1T-HfS2, +3.6% [1-100]/[11-20] shear strain; DD-RSH-CAM; theoretical band gap: 1.77 eV; vs experimental value: unstrained HfS2 (1T octahedral layered, P-3m1): band gap 1.96 eV
BaPd2Cu3 [P6/mmm]; PET-OMat-S (machine-learned potential); elastic constant C44: 42.61 GPa; Poisson's ratio (Hill average): 0.316; longitudinal speed of sound in a polycrystal: 3.987 km/s; transverse speed of sound in a polycrystal: 2.070 km/s; elastic Debye temperature: 261.9 K
marcasite-type FeSe2 [Pnnm], at 4 GPa; HSE06; theoretical smallest direct gap: 2.221 eV
AgAu2Cu2 [C2/c, no. 15]; HSE06; energy of formation: -0.04 eV/atom
AuRb2I [Cmcm, no. 63]; GGA-PBEsol (remark: without LO-TO splitting); top optical phonon: 101 cm-1
BeTe [P42/mnm, no. 136]; HLE16; mean electronic relative permittivity: 5.912; long-wavelength refractive index (mean over directions): 2.431; birefringence (extraordinary less ordinary index): -0.036; vs experimental value: BeTe (F-43m): refractive index 2.65 (at 589 nm); BeTe (zinc blende, F-43m): electronic permittivity 7 (298 K, infrared reflection)
delafossite CoPdO2; vdW-DF2; volume: 11.4 Å³/atom
GaV4Ge [P4/mmm, no. 123], under biaxial strain of -1% in the (001) plane; HSE06; volume: 13.3 Å³/atom